First-principles data

At the r2SCAN level, a nanosheet of BaZrTe$_{6}$ (Amm2, No. 38) (number of layers: 2) (remark: doubtful) shows an electron work function of 4.48 eV. At the PBEsol level, a (0 1 0) slab of Hf$_{2}$Nb$_{3}$ (Fmmm, No. 69) (4.9 Å thick film) shows an electron work function of 4.02 eV. At the PBEsol level, a (0 1 0) slab of K$_{2}$PdO$_{2}$ (Immm, No. 71) (5.3 Å thick film) shows an electron work function of 1.67 eV. At the PBEsol level, the (11-20) surface of ZrMoN2 (P-6m2) (4.5 Å film) shows an electron work function of 3.55 eV. According to PW91, a (1 1 0) slab of RuRhAl$_{2}$ (P4/mmm, No. 123) (6.3 Å thick film) has an electron work function of 4.76 eV. According to AM05, a (11-20) slab of CaMg (R-3m, No. 166) (7.4 Å thick film) has an electron work function of 1.70 eV. According to LDA, a (0 0 1) slab of rock-salt InN (18.6 Å thick film) (remark: doubtful) has an electron work function of 4.57 eV. According to r2SCAN, the (100) surface of orthorhombic NiGe (Pnma) (10.6 Å film) has an electron work function of 4.77 eV. At the PBE level, a (1 0 0) slab of Co$_{2}$NiSi$_{6}$ (I4/mmm, No. 139) (5.6 Å thick film) shows an electron work function of 4.99 eV. According to HSE06, a (0001) slab of MoSn$_{2}$ (P6$_{2}$22, No. 180) (9.9 Å thick film) has an electron work function of 4.07 eV. At the vdW-DF2 level, a (0 1 0) slab of MoP$_{2}$ (Cmc2$_{1}$, No. 36) (11.1 Å thick film) shows an electron work function of 4.88 eV. At the PBE level, a (0 1 0) slab of TiNbO$_{4}$ (Cmmm, No. 65) (13.5 Å thick film) shows an electron work function of 4.56 eV. According to r²SCAN+SOC, a (1 1 0) slab of CsCl-type LiHg (Pm-3m, No. 221) (11.5 Å thick film) has an electron work function of 3.70 eV. At the revPBE level, a (0 0 1) slab of PdAu$_{4}$ (C2/m, No. 12) (6.0 Å thick film) shows an electron work function of 4.55 eV. According to PBEsol, the (010) surface of ZrTiSi4 (Amm2) (7.2 Å film) has an electron work function of 4.44 eV. According to optB86b-vdW, a (1 0 0) slab of PdAg$_{3}$ (Pnnm, No. 58) (10.0 Å thick film) has an electron work function of 4.79 eV. According to PBE, a (1 1 0) slab of α-Ta (7.0 Å thick film) has an electron work function of 4.33 eV. Experimentally, it has a work function of 4.8 eV (single crystal, (110) face, linear temperature fit extrapolated to 0 K, thermionic emission). At the r2SCAN level, the C$_\text{N}$ defect (site 2 of 2) in a sheet of ScNbN$_{2}$Br$_{2}$ (with 25% carbon) (remark: doubtful) shows an electron work function of 6.99 eV. According to PBE, a (0 1 0) slab of Ti$_{6}$CN$_{5}$ (C2/m, No. 12) (9.0 Å thick film) has an electron work function of 3.10 eV. At the rev-vdW-DF2 level, a nanosheet of graphite (C) (P6$_{3}$/mmc, No. 194) (number of layers: 3) shows an electron work function of 4.47 eV. When C (graphene monolayer, P63/mmc) is measured, the work function is 4.4 eV (monolayer, UPS). At the PBEsol level, a (1 0 0) slab of MnCoAs (P4/nmm, No. 129) (9.0 Å thick film) shows an electron work function of 4.56 eV. According to PBEsol, a (10-10) slab of NbC (P6$_{3}$/mmc, No. 194) (12.8 Å thick film) has an electron work function of 3.93 eV. In the lab, NbC (Fm-3m) shows a work function of 4.02 eV (298 K). According to PBEsol, a nanosheet of HfTaTe$_{4}$ (P2/m, No. 10) (number of layers: 2) has an electron work function of 4.56 eV. According to r²SCAN+rVV10, the (100) surface of LaNi2B2C (I4/mmm) (5.7 Å film) has an electron work function of 3.83 eV.